First-principles data

Crystal; Symmetry; Case; Functional; Result; experimental value
Cd2Nb2O7; Fd-3m; -; r2SCAN; V/N 13 Å³ per atom; volume = 12.67 Å³/atom (diffraction)
FeSbTe; P21/c, monoclinic; -; r2SCAN; "ρ_calc 8.24 g/cm³; energy relative to competing phases 111 meV/atom; E_coh 3.14 eV/atom"; density = 7.97 g/cm³ (arsenopyrite type, 298 K, X-ray density)
tin(II) iodide (SnI2); C2/m, monoclinic; -; r2SCAN+rVV10; CBM effective mass 0.42 m_0; -
SrCd2Ge2; I4/mmm, tetragonal; -; isotropic Eliashberg theory in r2SCAN; isotropic Eliashberg Tc 6.6 K; -
Na5Li4Cu14; P4/mmm, tetragonal; element: Na; a learned potential, harmonic, on a structure that the potential relaxed and DFT didn't; "lowest Γ-point optical phonon frequency from a machine-learned potential (negative if imaginary) 7 1/cm; ML-potential frequency of the top Gamma-point phonon excluding the LO shift 449 1/cm; lowest phonon frequency at cell-doubling wavevectors from a machine-learning potential (negative if imaginary) -4 1/cm; phonon ω_max (MLIP) 449 1/cm"; -
Cs2Pd3Se4; Fmmm, orthorhombic; -; r2SCAN+rVV10; V/N 28 Å³ per atom; -
YZr2S4; C2/m, monoclinic; -; r2SCAN; magnetic moment per atom 0.0 μB/atom; -
ScMo3C3; Pm-3m, cubic; -; r2SCAN; rms group velocity of electrons at the Fermi energy 4.60 10⁵ m/s; -
zirconia (ZrO2); Pbcn, orthorhombic; temperature: 300; r2SCAN; "proportion of heat-carrying phonon scattering due to four-phonon interactions in an r2SCAN BTE calculation at room temperature 4 %; thermal-conductivity-weighted median phonon mean free path at room temperature from r2SCAN BTE calculations 13.8 nm"; -
Sc3BC2; P4/mmm, tetragonal; -; r2SCAN; "ρ_calc 3.42 g/cm³; energy relative to competing phases 151 meV/atom; E_coh 6.14 eV/atom; total density of states (TDOS) at EF 0.44 per eV per atom"; -
TiP2S6; Fdd2, orthorhombic; -; HSE06; theoretical band-gap energy 2.3 eV; -
KScI3; P63/mmc, hexagonal; -; r2SCAN+rVV10; magnetic moment per atom 0.0 μB/atom; -
B1 lithium fluoride; -; -; r2SCAN; "electronic dielectric constant 1.99; lowest optic-mode frequency ω_opt,min 319 1/cm; maximum phonon frequency ω_max at Γ (with NAC) 659 1/cm; inverse effective dielectric constant (1/ε∞ − 1/ε_0) 0.384"; electronic permittivity = 1.92 (square of refractive index)
Nb2BAs; P63/mmc, hexagonal; -; r2SCAN; "lowest plasma frequency ωp along any direction 2.66 eV; free-carrier plasma frequency along the direction where it is highest 3.92 eV; rms group velocity of electrons at the Fermi energy 4.32 10⁵ m/s; resistivity–MFP product 23.4 10⁻¹⁶ Ω m²; best-axis resistivity scaling figure of merit ρ0 × λ 16.9 10⁻¹⁶ Ω m²; resistivity scaling figure of merit ρ0 × λ (worst axis) 28.9 10⁻¹⁶ Ω m²"; -
calcium orthotellurate (Ca3TeO6); R3, rhombohedral; carriers: electrons; full matrix elements in PBEsol, on HSE06's bands; μe from full e–ph matrix elements 51 cm²/(V s); -
Ba2ZnCl6; I4/mmm, tetragonal; -; r2SCAN+rVV10; "ρ_calc 4.01 g/cm³; E_coh 4.00 eV/atom"; -